Calculated properties

We ran hybrid DFT (HSE06) on cubic HgAgCr4Se8 in F-43m (noncoplanar tetrahedral spin state) and found that its largest spin moment on one atom is 2.882 μB and its energy relative to the parallel start is 77.23 meV per Cr atom. We ran r2SCAN+SOC on EuCu2Al3 in P6/mmm and found that its largest spin moment on one atom is 6.374 μB and its largest orbital moment on one atom, in size is 0.452 μB. When orthorhombic CuZn5SiO8 in Immm is calculated with hybrid DFT (HSE06), the largest spin moment on one atom is 0.720 μB. We ran HSEsol on orthorhombic Ga2CoO6 in Pnnm (FM) and found that its largest spin moment on one atom is 0.786 μB. When NaMnAsO4 in I-4 (spins 120° spiral) is calculated with hybrid DFT (HSE06), the largest spin moment on one atom is 4.502 μB and the energy relative to the parallel start is -2.240 meV per Mn atom. When WCoPt2 in I4/mmm (spins alternating (110) planes) is calculated with SOGGA11, the largest spin moment on one atom is 0.497 μB. When PbMoF6 in P312 is calculated with DFT-PBEsol, the largest spin moment on one atom is 1.647 μB. We ran N12-SX on cubic CoUBa2S6 in Fm-3m and found that its largest spin moment on one atom is 0.695 μB. When monoclinic MnTa2Se4 in C2/m (120° spiral magnetic order) is calculated with hybrid DFT (HSE06), the largest spin moment on one atom is 4.352 μB. When tetragonal GaCoGe in P4/nmm ((001) in-plane biaxial strain of +1.2%) is calculated with DFT (LDA) (remark: doubtful: the smearing may have much effect on the result), the largest spin moment on one atom is 0.001 μB. We ran DFT-PBEsol on cubic Cu3Co in Pm-3m (noncoplanar tetrahedral spin state) and found that its largest spin moment on one atom is 1.307 μB, its energy relative to the parallel start is 38.95 meV per Co atom and its density of states within about 0.4 eV of the Fermi level is 1.235 states/eV per atom. When tetragonal FeSr2AsO6 in I4/m (FM) is calculated with DFT-PBEsol, the largest spin moment on one atom is 3.911 μB, the Poisson's ratio (Hill average) is 0.302, the longitudinal speed of sound in a polycrystal is 6.802 km/s, the transverse speed of sound in a polycrystal is 3.621 km/s and the elastic Debye temperature is 534.9 K. We ran DFT (r2SCAN) on monoclinic Cr5Fe2Li5O12 in C2 and found that its largest spin moment on one atom is 3.620 μB. We ran hybrid DFT (HSE06) on Pb2VO4 in I4/mmm (on the lattice of Ba2VO4) and found that its largest spin moment on one atom is 0.848 μB. When monoclinic MnCa2S3 in C2/m is calculated with DFT (r2SCAN), the largest spin moment on one atom is 4.417 μB. We ran PBEsol+SOC on triclinic MnNaO2 in P-1 and found that its largest spin moment on one atom is 3.460 μB and its largest orbital moment on one atom, in size is 0.014 μB. Measurements on MnNaO2 (P-1) find an ordered moment of 2.92 μB (for Mn, neutron powder diffraction).